Calculated properties

formula; space group; case; functional; remark; result; measured
Br4Cl4HfZr; P2; -; PBE+D3(BJ); -; "shortest distance from Cl to its first shell of neighbours 2.315 Å; longest distance from Cl to its first shell of neighbours 2.643 Å"; -
Sc4MgZnS8 (scandium magnesium zinc sulfide); F-43m; -; MACE-MPA-0 (machine-learned potential); -; formation energy -1.7 eV/atom; -
gallium(III) antimonide; -; (110) biaxial strain, ε_∥ = +2.4%, ε_⊥ = 0; revPBE; -; energy relative to the unstrained cell 9.535 meV/atom; -
Ag2BrF; Amm2; at 4 GPa; DFT (PBEsol); -; computed band gap 0.0 eV; -
intermetallic PdAu4Cu3Sn4; C2/m; -1.2% strain applied along the [001] axis; SevenNet-0 (machine-learned potential); -; "energy relative to the unstrained cell 0.373 meV/atom; uniaxial stress, positive in tension -0.525 GPa"; -
intermetallic Mn4Ni3Pd; Im-3m; at 12 GPa; DFT-LDA; -; "lattice constant a 5.610 Å; density 9.449 g/cm³; mean distance to the nearest neighbour 2.429 Å; shortest distance from Mn to its first shell of neighbours 2.429 Å; longest distance from Mn to its first shell of neighbours 2.429 Å; change in volume -5.498 %"; -
Ni6MnO8 (nickel manganese oxide); R-3m; -; MACE-MPA-0 (machine-learned potential); -; volume 10 Å³/atom; Ni6MnO8 (Fm-3m): volume = 9.60 Å³/atom (diffraction)
Al4SSe2Te; P3m1; -1.6% strain applied along the [1-100] axis; DFT-LDA; doubtful: the gap is so narrow that the bands may be inverted; hole mass (harmonic mean over directions) 0.298 m_e; -
Pb4SeSnTe4; R3m; -; PET-OMAD-S (machine-learned potential); without LO-TO splitting; highest zone-center phonon 137 cm-1; -
Ti4CdSnC2 (titanium cadmium tin carbide); P-6m2; (0001) plane strained biaxially by +2.4%; DFT-LDA; -; "lattice constant a 3.151 Å; lattice constant c 13.60 Å; density 6.339 g/cm³; mean distance to the nearest neighbour 2.324 Å; shortest distance from Sn to its first shell of neighbours 2.912 Å; longest distance from Sn to its first shell of neighbours 3.151 Å"; -
AlZrCN; P4/mmm; +0.75% biaxial strain in the (001) plane; DFT (PBEsol); -; "lattice constant a 3.147 Å; lattice constant c 4.504 Å; density 5.368 g/cm³; mean distance to the nearest neighbour 2.226 Å; shortest distance from Al to its first shell of neighbours 2.226 Å; longest distance from Al to its first shell of neighbours 2.252 Å"; -
BMgNaO3; C2/c; -; HSE06+D3(BJ)-ATM; -; computed band gap 5.7 eV; -
In5GaSb6 (indium gallium antimonide); Pm; -1.2% strain applied along the [010] axis; DFT (PBEsol); -; "longest distance from In to its first shell of neighbours 2.850 Å; mean transverse strain 0.420 %"; -
Ge3N8Si3; Cc; at 5 GPa; DFT-LDA; -; computed smallest direct gap 3.801 eV; -
germanium(II) selenide; -; 2D slab, +1% in-plane biaxial strain; HSE06@PBE; -; electron affinity 3.2 eV; -
Ga6AlN7 (gallium aluminum nitride); C2/m; (100) plane strained biaxially by +1%; r2SCAN meta-GGA; -; electron effective mass 0.26 m_e; -
W3ReO12 (tungsten rhenium oxide); Im-3m; -; r2SCAN meta-GGA; doubtful: it includes the strain energy of another functional's geometry; formation energy -2.1 eV/atom; -
Sn2Cd3Se4Te; I4mm; -; PET-MAD-S 1.6 (machine-learned potential); -; volume 26 Å³/atom; -
SnSiO4; C2; -2.4% biaxial strain in the (010) plane; PBE+D3(BJ); -; electron effective mass 0.58 m_e; -
γ-lithium orthoarsenate; -; (001) plane strained biaxially by +0.75%; DFT (PBE); doubtful; hole mass (harmonic mean over directions) 4.553 m_e; -
MoO6Te; P4/mmm; -; LAK; doubtful: it includes the strain energy of another functional's geometry; formation energy -1.5 eV/atom; -
alpha-cristobalite silicon(IV) oxide; -; -; DFT (PBEsol); -; "density 2.256 g/cm³; mean distance to the nearest neighbour 1.620 Å; lattice constant a 5.026 Å; lattice constant c 7.003 Å; shortest distance from Si to another atom 1.620 Å"; density = 2.26 g/cm³ (cristobalite, X-ray density, phase in fly ash sintered at 1200 C, X-ray diffraction), a = 4.973, c = 6.927 Å (low cristobalite, from used silica brick, X-ray diffraction)
GeHfO8PbSi; P-1; -; DFT (PBE); -; hole mass (harmonic mean over directions) 1.707 m_e; -
Mg2STe; P3m1; (11-20) plane strained biaxially by -1.2%; PET-OMAD-S (machine-learned potential); -; "energy relative to the unstrained cell 1.312 meV/atom; mean in-plane stress, positive in tension -0.629 GPa"; -